Computed values

* HgZn2AsI3 (space group Pmm2): DFT-r2SCAN r2SCAN-calculated ε_inf 6.09
* K2Cu3Se3 (space group Cmcm), (021) surface: r2SCAN+rVV10 specific surface energy 0.26 J/m^2
* WC-type ZrTe: r2SCAN+rVV10 calculated density 7.57 g/cm3, decomposition energy (negative if stable) -52 meV per atom, atomization energy per atom 5.32 eV per atom, density of states at the Fermi level 0.12 per eV per atom
* Bi6PoO12 (space group R-3), temperature: 900, bands: hse06, carriers: electrons, doping: 19: AMSET without the carriers' screening of phonons (r2SCAN's bands fitted to HSE06's, with spin-orbit coupling) electron mobility at 900 K (AMSET) 0.0 cm²/(V s), second-best-axis μn at 900 K computed with AMSET 0.0 cm²/(V s), ratio of POP to total scattering rate for electrons in the pristine crystal at T = 900 K 90 %, Fröhlich scattering rate for electrons in the pristine material at 900 K 1282.8 per ps, AMSET carrier mobility at an n-type doping level of 10¹⁹ cm⁻³ and T = 900 K 0.0 cm²/(V s), σ (AMSET, ne = 10¹⁹ cm⁻³, T = 900 K) 0.00 S/cm
* Mg3VS4 (space group P63/mmc): r2SCAN+rVV10 formation enthalpy -1.56 eV per atom
* hexagonal Al1 Fe3 Te2 (space group P6_3/mmc): DFT-PBEsol (remark: the magnetic order is undecided) largest atom-resolved magnetic moment 2.16 μ_B, magnetization 0.59 T, magnitude of the spin polarisation P at the Fermi energy 28 %, magnetic energy difference ΔE = E_other − EFM (lowest-energy other order) 2 meV per magnetic atom
* Bi2CuO4 (space group P4/ncc): r2SCAN+U maximum phonon frequency ω_max at the Gamma point (no NAC) 586 cm-1, strength of the most intense infrared absorption line normalised to the summed strength of all lines 43 %, IR intensity of the strongest mode 2348 km/mol per formula unit, volume-normalized sum of all IR mode intensities 52.17 km/mol per Å³, position of the strongest IR band 458 cm-1 [experimental value: Bi2CuO4 (P4/ncc): highest zone-centre phonon 589 cm⁻¹ (film, 700 nm, 295 K, Raman)]
* orthorhombic Ag1 Au2 Na3 Se3 (space group Pnma): r2SCANh formation enthalpy -0.76 eV per atom
* monoclinic Ca1 Co2 O6 Si1 (space group C2/m): DD-r2SCANH DD-r²SCANH direct–fundamental gap difference Eg,dir − Eg 0.09 eV
* tetragonal ScNb4C4H (space group I4/m), spin-orbit: if heavy: isotropic Eliashberg theory in r2SCAN isotropic Eliashberg Tc 12.9 K
* cubic Al1 Be2 Pt1 (211) surface (space group Fm-3m): DFT-r2SCAN specific surface energy 1.33 J/m^2
* cinnabar HgTe, temperature: 300, bands: hse06, carriers: holes, doping: 19: strained cells' stresses (r2SCAN+rVV10) longitudinal modulus used as AMSET input 44 GPa
* monoclinic Al4 As2 S3 (space group Cc): an optimally tuned hybrid (PBE-based, with a spin-orbit correction) calculated band gap indirectness (E_dir − Eg) from the optimally tuned hybrid 0.00 eV
* wilkmanite (Ni3Se4) (space group C2/m): r2SCAN+rVV10 compression modulus 87 GPa
* CoNi3H6 (space group P1), (001) surface: DFT-r2SCAN specific surface energy 0.69 J/m^2
* tetragonal Br1 O1 Sc1 (space group I4/m): r2SCAN+rVV10 volume 19.4 Å³/atom [experimental value: Br1 O1 Sc1 (Pmmn): volume 20.36 Å³/atom (293 K, diffraction)]